Computed values

monoclinic FeYbGe [C2/m, monoclinic] by r2SCAN → atomic volume 19.5 Å3/atom; vs observed: volume = 18.36 Å³/atom (diffraction)
trigonal Au2CaNaSb2 [P3m1, trigonal] by r²SCAN+rVV10 → E_f -0.64 eV per atom
filled skutterudite Ru4SrSb12 by r2SCAN → atomic volume 24.1 Å3/atom
orthorhombic IrTeI [Pnma, orthorhombic] by r²SCAN+D4 → atomic volume 26.6 Å3/atom
rhombohedral RhMgLiCl6 [R3, rhombohedral] by r2SCAN → atomic volume 22.2 Å3/atom
uzonite (tetraarsenic pentasulfide) by r²SCAN+D4 → magnetization M 0.00 μB per atom
cubic Cr2LiTe4 [Fd-3m, cubic] by PBE → D_calc 5.56 g cm⁻³, signed distance to the hull of all other phases (positive above) 23 meV/atom, cohesive energy 3.15 eV per atom, DOS(EF) 0.45 per eV per atom
orthorhombic AsClF4 [Cmcm, orthorhombic] by r²SCAN+D4 → atomic volume 17.4 Å3/atom